Within SevenNet-l3i5 (machine-learned potential), Ba3Hf2PbO9 [P-3m1] (remark: without LO-TO splitting) is found to have a highest-frequency Γ mode without LO–TO splitting of 762 1/cm.
YSc3O8 [Cm] (-1.6% biaxial strain in the (010) plane) was studied in PBEsol (remark: without LO-TO splitting), where its highest-frequency Γ mode without LO–TO splitting equals 936 1/cm.
SnInCu₁₀ [C2/m] was studied in PET-MAD-S 1.6 (machine-learned potential) (remark: without LO-TO splitting), where its highest-frequency Γ mode without LO–TO splitting equals 230 1/cm.
Within PET-OMAD-S (machine-learned potential), CaIr₂SiPb [I4mm] (remark: without LO-TO splitting) is found to have a highest-frequency Γ mode without LO–TO splitting of 389 1/cm.
Within rev-vdW-DF2, HfP₂ [P6/mmm] (remark: without LO-TO splitting) is found to have a highest-frequency Γ mode without LO–TO splitting of 254 1/cm.
PbSnMg₆NF [F4̄3m] was studied in SevenNet-0 (machine-learned potential) (remark: without LO-TO splitting), where its highest-frequency Γ mode without LO–TO splitting equals 370 1/cm.
SnCa₂O₄ [Pbam] (P = 9 GPa) was studied in PBEsol (remark: without LO-TO splitting), where its highest-frequency Γ mode without LO–TO splitting equals 633 1/cm.
Within PBEsol, In2Ga2PSb3 [P3m1] (+0.8% uniaxial strain along [0001]) (remark: without LO-TO splitting) is found to have a highest-frequency Γ mode without LO–TO splitting of 301 1/cm.
HgTl₂SiSe₄ [I4̄2m] (applied [110]–[001] shear of +2.4%) was studied in r2SCAN (remark: without LO-TO splitting), where its highest-frequency Γ mode without LO–TO splitting equals 396 1/cm.
antiperovskite K₃OI was studied in LDA (remark: without LO-TO splitting), where its highest-frequency Γ mode without LO–TO splitting equals 245 1/cm.
Within HSE06, BaSrGa [F-43m] (remark: without LO-TO splitting) is found to have a highest-frequency Γ mode without LO–TO splitting of 101 1/cm.
AlSeF [C2/m] was studied in HSE06+D3(BJ) (remark: without LO-TO splitting), where its highest-frequency Γ mode without LO–TO splitting equals 704 1/cm.
Within HSE06, PdAuIn2 [P-3m1] (+1.5% biaxial strain in the (0001) plane) (remark: without LO-TO splitting) is found to have a highest-frequency Γ mode without LO–TO splitting of 197 1/cm.
Within HSE06, SrVZnF6 [P312] (remark: without LO-TO splitting) is found to have a highest-frequency Γ mode without LO–TO splitting of 436 1/cm.
AlInGe₂ [P4/mmm] (at the lattice parameters of InAlSn₂) was studied in PET-MAD-S 1.6 (machine-learned potential) (remark: without LO-TO splitting), where its highest-frequency Γ mode without LO–TO splitting equals 194 1/cm.
When unstrained SnS2 (P-3m1) is measured, the highest zone-centre phonon is 339 cm⁻¹ (single crystal, room-temperature far-infrared reflectivity). 4H-SnS₂ [P6₃mc] (applied [0001]–[11̄00] shear of +5.4%) was studied in PET-OMAD-S+D3(BJ) (machine-learned potential) (remark: doubtful: it relaxed to a cell whose proportions differ from the given one's by over 8%; without LO-TO splitting), where its highest-frequency Γ mode without LO–TO splitting equals 354 1/cm.
Within PBEsol, Ga₃Co₄Ge [P4/mmm] ([110] axis strained by +1%, remaining dimensions unchanged) (remark: without LO-TO splitting) is found to have a highest-frequency Γ mode without LO–TO splitting of 242 1/cm.
Within SevenNet-0 (machine-learned potential), LuTaS4 [C2/c] (remark: without LO-TO splitting) is found to have a highest-frequency Γ mode without LO–TO splitting of 417 1/cm.
Zn₂Si₂Bi₃Sb [C2] was studied in PBEsol (remark: without LO-TO splitting), where its highest-frequency Γ mode without LO–TO splitting equals 311 1/cm.
Within HSE06, AlZrSe [P4/nmm] (at the lattice parameters of ZrGaSe) (remark: without LO-TO splitting) is found to have a highest-frequency Γ mode without LO–TO splitting of 393 1/cm.
GaInScN₃ [P3m1] (P = 6 GPa) was studied in r2SCAN (remark: without LO-TO splitting), where its highest-frequency Γ mode without LO–TO splitting equals 659 1/cm.
AgPt₈ [I4/mmm] (at the lattice parameters of Pt₈Cu) was studied in r2SCAN (remark: without LO-TO splitting), where its highest-frequency Γ mode without LO–TO splitting equals 205 1/cm.
Within r2SCAN, L12 NbRu3 [Pm-3m] (remark: without LO-TO splitting) is found to have a highest-frequency Γ mode without LO–TO splitting of 201 1/cm.
Al₂Cd₂Se₃Te₂ [P3̄m1] (at the lattice parameters of Mg₂Al₂Se₃Te₂) was studied in LDA+U (remark: without LO-TO splitting), where its highest-frequency Γ mode without LO–TO splitting equals 462 1/cm.
AlGeO3 [P-31m] (at 10 GPa) was studied in PBEsol (remark: without LO-TO splitting), where its highest-frequency Γ mode without LO–TO splitting equals 840 1/cm.
Y₃SiC [Pm3̄m] was studied in r2SCAN (remark: without LO-TO splitting), where its highest-frequency Γ mode without LO–TO splitting equals 448 1/cm.
Within HSE06, Rb2ZnGeTe4 [I-42m] (remark: without LO-TO splitting) is found to have a highest-frequency Γ mode without LO–TO splitting of 240 1/cm.
Within HSE06, Pb₂In₂KCs [P4mm] (applied [100]–[001] shear of +1.12%) (remark: without LO-TO splitting) is found to have a highest-frequency Γ mode without LO–TO splitting of 125 1/cm.
Within HSE06, ZnPt₂Hf [P4/mmm] (remark: without LO-TO splitting) is found to have a highest-frequency Γ mode without LO–TO splitting of 189 1/cm.
CdZnFe₂Ti₈ [I4/mmm] (+0.75% axial strain in the [001] direction) was studied in PET-OMat-S (machine-learned potential) (remark: without LO-TO splitting), where its highest-frequency Γ mode without LO–TO splitting equals 328 1/cm.
Within LDA, SnSiS₄ [I4̄] (remark: without LO-TO splitting) is found to have a highest-frequency Γ mode without LO–TO splitting of 529 1/cm.
Within PBEsol, Al₆P₃AsSb₂ [P3m1] (remark: without LO-TO splitting) is found to have a highest-frequency Γ mode without LO–TO splitting of 442 1/cm.